[LDA] LiBeP (lithium beryllium phosphide) (No. 129), +0.5% biaxial strain in the (001) plane: calculated band gap = 1.07 eV
[GW (G0W0 from PBE)] berndtite (stannic sulfide) (No. 164), -2.4% biaxial strain in the (0001) plane, other dimensions held: calculated band gap = 2.15 eV; vs experimental value: unstrained SnS2 (berndtite, P-3m1): band gap = 2.1 eV
[HSE06@PBE] InAlN2 (P-6m2): calculated band gap = 1.79 eV; vs experimental value: Al0.5In0.5N (alloy, wurtzite, P63mc): optical gap = 2.56 eV (film, sputtered on sapphire, degenerate n-type 10^20-10^21 cm-3, Burstein-Moss shifted)
[HSE03] InSbSeTe₂, free-standing 2D crystal: calculated band gap = 0.99 eV
[r2SCAN] Al₄GaB₇N₁₂ (No. 156): calculated band gap = 3.44 eV
[GW (G0W0 from PBE)] Ga3AlN4 (P-43m): calculated band gap = 3.66 eV; vs experimental value: Al0.25Ga0.75N (alloy): optical gap = 4.2 eV (film, nanostructure, 10 K, approximate absorption edge, waveguide layer in GaN quantum dot heterostructure, photoluminescence excitation)
[TPSS] In₄NAs₃ (No. 25): calculated band gap = 0.00 eV
[rSCAN] SrCaTi2O6 (I-42m), -1.5% biaxial strain in the (001) plane: calculated band gap = 2.74 eV
[RPBE] ScTaO4 (P2/c), on the lattice of YTaO4: calculated band gap = 3.60 eV
[HSE06] columbite titanium(IV) oxide, +1.6% uniaxial strain along [001], other dimensions held: calculated band gap = 4.01 eV; vs experimental value: TiO2 (Pbcn): band gap = 3.18 eV (powder, nanostructure, valence-loss EELS and UV-VIS diffuse reflectance)
[HSE06] CrAlBr₆ (chromium aluminum bromide), free-standing 2D crystal: calculated band gap = 3.33 eV
[HSEsol] half-Heusler ScPtSb (No. 216): calculated band gap = 0.92 eV
[HSE06@PBE] HfZr₂O₆ (hafnium zirconium oxide) (No. 71): calculated band gap = 5.46 eV
[optB88-vdW] Fe3Co2Mn (P4/mmm): calculated band gap = 0.00 eV
[PBE] YSi₂NbO₈ (No. 82), -0.75% biaxial strain in the (100) plane: calculated band gap = 2.67 eV
[LDA] WNb₃Se₇Te (No. 156): calculated band gap = 0.00 eV